Calculated properties

cubic perovskite NiTlF3 (Pm-3m), (110) plane strained biaxially by +1% | DFT (PBEsol) | largest on-site spin moment 1.558 μ_B | strain-induced change in total energy 1.167 meV atom⁻¹ | mean in-plane stress σ∥ (positive = tensile) 1.389 GPa
FeCo2Ga (Fm-3m) | hybrid DFT (HSE06) | D(E) averaged from about 0.2 eV below to about 0.2 eV above EF 0.566 states/eV per atom | spin polarization around the Fermi energy -55.96 % | largest on-site spin moment 3.085 μ_B
Hg4Sr2Ba (Immm), (001) plane strained biaxially by -4.5% | DFT (r2SCAN) | longest center-to-vertex distance in the Ba coordination polyhedron 3.916 Å | out-of-plane strain normal to (001) 4.965 %
HfCr2AlC2 (P63/mmc) | DFT (r2SCAN) | D(E) averaged from about 0.4 eV below to about 0.4 eV above EF 0.410 states/eV per atom | spin polarization around the Fermi energy 42.94 % | G_Hill 108.7 GPa | Young's modulus E in the Hill approximation 264.1 GPa | second-order elastic constant C11 323.7 GPa | second-order elastic constant C12 93.02 GPa
C4H5PO4S (P-1) | rVV10 | density ρ 1.683 g/cm3 | mean nearest-neighbor separation 1.267 Å | unit-cell parameter a 7.135 Å | unit-cell parameter b 7.529 Å | lattice parameter c 8.305 Å | mean distance between the P site and its first-shell neighbors 1.425 Å
NbTe (P63/mmc) | hybrid DFT (HSE06) | calculated band gap Eg 0.00 eV
MoTa6 (I4/mmm) | DFT (PBEsol) | D(E) averaged from about 0.2 eV below to about 0.2 eV above EF 1.161 states/eV per atom
Mo3C (Pnma) | DFT (r2SCAN) | D(E) averaged from about 0.4 eV below to about 0.4 eV above EF 0.541 states/eV per atom
Sn2Cr (P6222), (0001) plane strained biaxially by -0.75% | DFT (r2SCAN) (remark: doubtful) | mean atomic volume 22.4 Å³/atom; vs lab value: unstrained Sn2Cr (Fddd): volume 19.60 Å³/atom (diffraction)
Nb4W2Mo3 (P-3m1), +0.5% biaxial strain in the (0001) plane | DFT (r2SCAN) | strain-induced change in total energy 0.827 meV atom⁻¹ | mean in-plane stress σ∥ (positive = tensile) 1.527 GPa
AgNi3Co4 (P2/m) | DFT (PBEsol) | unit-cell parameter a 4.388 Å | unit-cell parameter b 2.508 Å | lattice parameter c 8.283 Å | density ρ 9.624 g/cm3 | mean nearest-neighbor separation 2.437 Å | conventional unit cell angle β 100.4 °
NbTaY2Si2 (P-4m2) | DFT (r2SCAN) | bulk modulus B 110 GPa
CdAg2GeS3Te (Cm) | MACE-MPA-0 (machine-learned potential) | G_Hill 11.86 GPa | Young's modulus E in the Hill approximation 32.52 GPa | polycrystalline Poisson's ratio ν (Hill average) 0.371 | speed of sound (longitudinal, polycrystalline) 3.403 km s⁻¹ | polycrystalline transverse sound velocity 1.539 km s⁻¹ | elastic Debye temperature θD 174.7 K
CdI3 (C2), (100) plane strained biaxially by +0.8% | PET-MAD-S 1.6 (machine-learned potential) | mean atomic volume 45.4 Å³/atom
GeH4 (I-43m) | rev-vdW-DF2 | formation enthalpy 0.12 eV/atom
LaAsO4 (I41/amd), -3% biaxial strain in the (001) plane | hybrid DFT (HSE06) | calculated band gap Eg 6.12 eV
SnIn4S4 (Pa-3), in the In4SnSe4 lattice | BEEF-vdW | electron effective mass m* 0.14 m_e
Cu3Ba2Se2Te2 (I4/mmm) | DFT (r2SCAN) | formation enthalpy -0.81 eV/atom
Lu2C2N4O (C2/c), (001) plane strained biaxially by -1.5% | HLE16 | calculated smallest valence-to-conduction band gap at the same k-point 4.521 eV
RuSc2Mg (P4/mmm) | vdW-DF3-opt2 | second-order elastic constant C13 52.04 GPa | second-order elastic constant C33 65.37 GPa | second-order elastic constant C44 48.69 GPa | polycrystalline Poisson's ratio ν (Hill average) 0.276 | speed of sound (longitudinal, polycrystalline) 5.155 km s⁻¹ | polycrystalline transverse sound velocity 2.868 km s⁻¹
CdMoF6 (R-3), +0.8% biaxial strain in the (0001) plane | DFT (r2SCAN) | mean atomic volume 14.9 Å³/atom
C2H6Hg2O6S2 (C2/c), at 4.5 GPa | HSEsol+SOC | electron effective mass m* 0.67 m_e
Cs2Sr2PAs (P4mm) | DFT (PBEsol) | second-order elastic constant C33 34.88 GPa | second-order elastic constant C44 4.25 GPa | polycrystalline Poisson's ratio ν (Hill average) 0.309 | speed of sound (longitudinal, polycrystalline) 2.824 km s⁻¹ | polycrystalline transverse sound velocity 1.483 km s⁻¹ | elastic Debye temperature θD 146.0 K
AuCu3-type Pb3U | PBEsol+SOC | magnetization M 0.00 Bohr magnetons per atom